First-principles data

PBEsol+U gives MgP2O6 (C2/m) a hole mass (harmonic mean over directions) of 1.950 m_e. PBEsol gives the Bi_Si defect (site 5 of 5) in Co3Ni2Si10 (C2/m) (1 in every 30 substituted) a density of states within about 0.4 eV of the Fermi level of 0.228 states/eV per atom. r²SCAN+SOC gives the Vac_Pt^{0} defect in WPt2 (Immm) (in the platinum-rich limit, using a cell of 27 atoms) (remark: doubtful: it includes the strain energy of another functional's geometry) a formation energy of 2.36 eV. SevenNet-l3i5 (machine-learned potential) gives the (100) Cr2Tl surface (I4/mmm) (4.5 Å thick layer) a surface energy of 1.69 J/m². LDA predicts that SnGeSb4Te8 (C2/m) (remark: doubtful: the gap is so narrow that the bands may be crossed or inverted) has a calculated smallest direct gap of 0.105 eV. PBE gives the (100) ordered In0.4Al0.6P surface (Imm2) (6.0 Å thick layer) (remark: doubtful: it includes the strain energy of another functional's geometry) a surface energy of 0.81 J/m². LDA predicts that the (0001) Y2O3 surface (R-3c) (10.0 Å thick layer) has a surface energy of 1.78 J/m². As measured, Y2O3 (cubic, Ia-3) has a mean surface energy of 1.66 J/m² (surface enthalpy). PBE gives InGa4As3Sb2 (Imm2) a lowest optical phonon at the zone centre (negative if imaginary) of 39.09 cm⁻¹. PBEsol+D3 gives a neutral Se vacancy in a sheet of GaSe (36-atom cell) an ionization potential of 5.46 eV. HSE06@PBE predicts that the C_N defect in a sheet of BN (C doping level: 25%) has a calculated widest gap near the Fermi level of 2.725 eV, a calculated gap between filled and empty levels of 1.534 eV, a net spin moment of the cell of 1 μB and a largest spin moment on one atom of 0.181 μB. PBE predicts that the (010) Bi2Sb2Te5Se surface (Cm) (4.3 Å thick layer) has a mean distance to the nearest neighbour of 2.771 Å, a distance between the film's outermost nuclei of 5.190 Å and a shortest distance between two atoms of 2.657 Å. PBEsol predicts that the Vac_Ge^{0} defect (site 2 of 2) in ordered Ge0.75Si0.25O2 (C2/m) (36-site supercell) (remark: doubtful: the moment doesn't fit the electron count, so bands are partly filled on this k-mesh) has a net spin moment of the cell of 3.526 μB and a largest spin moment on one atom of 0.427 μB. MS2 predicts that In3Ga5P6AsSb (Cm) (remark: doubtful: it includes the strain energy of another functional's geometry) has a formation energy of -0.26 eV per atom. PBEsol gives the (110) LaB6 surface (Pm-3m) (5.8 Å thick layer) a work function of 4.96 eV. Experiment gives it a work function of 2.65 eV (single crystal, (110) face, 300 K, field-emission retarding potential). PBEsol gives a two-dimensional crystal of ZrSe2 an ionization potential of 6.32 eV. HSE06@PBE gives the P_As^{0} defect in Ga2AlP2As (Cm) (36-site supercell) a calculated widest gap near the Fermi level of 2.271 eV and a calculated gap between filled and empty levels of 2.271 eV. WC gives Sc3GaBAl3N8 (Pm) a hole mass (harmonic mean over directions) of 1.602 m_e. MACE-MPA-0 (machine-learned potential) gives the Vac_Ta^{0} defect in TaNbN (P31m) (27-site supercell, all Δμ = 0 relative to the elemental phases) a formation energy of 2.51 eV. PBE gives YGa2 (P6/mmm) a formation energy of -0.65 eV per atom. As measured, it has a formation enthalpy of -204.3 kJ/mol (powder, high-temperature direct synthesis calorimetry). PBEsol gives the Vac_As^{0} defect in Ga4P2SbAs (I-4) (40-site supercell) a calculated widest gap near the Fermi level of 0.392 eV and a calculated gap between filled and empty levels of 0.000 eV. HSEsol gives the (110) surface of zinc-blende AlAs (F-43m) (6.1 Å film) a calculated smallest direct gap of 1.183 eV. Experiment gives bulk AlAs (zincblende, F-43m) a smallest direct gap of 3.14 eV (300 K, transmission). PBEsol gives MgCu2 (R-3m) (with -1.5% equibiaxial strain applied parallel to (111)) a density of states within about 0.4 eV of the Fermi level of 0.404 states/eV per atom. r2SCAN predicts that the (001) surface of η-AuSn4 (Ccce) (6.5 Å film) (remark: doubtful) has a density of states within about 0.2 eV of the Fermi level of 0.542 states/eV per atom. PET-OMAD-S (machine-learned potential) predicts that PdAuCuSn2 (P3m1) has a lowest optical phonon at the zone centre (negative if imaginary) of 23.55 cm⁻¹. PBE gives the (110) Cu surface (Fm-3m) (6.3 Å thick layer) a surface energy of 1.91 J/m². In the lab, Cu (Fm-3m) shows a mean surface energy of 1.67 J/m² (near melting point). PBE+D3 gives the Vac_Sb^{0} defect in Sb2Se2Te (R-3m) (35-site supercell, all Δμ = 0 relative to the elemental phases) (remark: doubtful: it includes the strain energy of another functional's geometry) a formation energy of 1.40 eV. MACE-MPA-0 (machine-learned potential) predicts that the (11-20) In2AlPAs2 surface (P3m1) (8.4 Å thick layer) has a surface energy of 0.51 J/m². PBE+D3(BJ) predicts that the (100) surface of GaIn2NAs2 (I-4m2) (4.0 Å film) (remark: doubtful: it includes the strain energy of another functional's geometry) has a surface energy of 0.65 J/m². PBEsol predicts that Sc2InAlO6 (Cm) has a formation energy of -2.90 eV per atom. LDA gives the (110) surface of PtNiSi2 (Pmc21) (9.0 Å film) (remark: doubtful: it includes the strain energy of another functional's geometry) a surface energy of 1.62 J/m². PBE+D3(BJ) predicts that a two-dimensional crystal of TaSe2 (C2/m) (1-layer slab) has a calculated band gap of 0.00 eV. When bulk TaSe2 (2H, P63/mmc) is measured, the band gap is 0 eV (a metal, no gap). r2SCAN gives the (010) PdNiSi2 surface (Pmc2_1) (11.7 Å thick layer) a work function of 4.28 eV.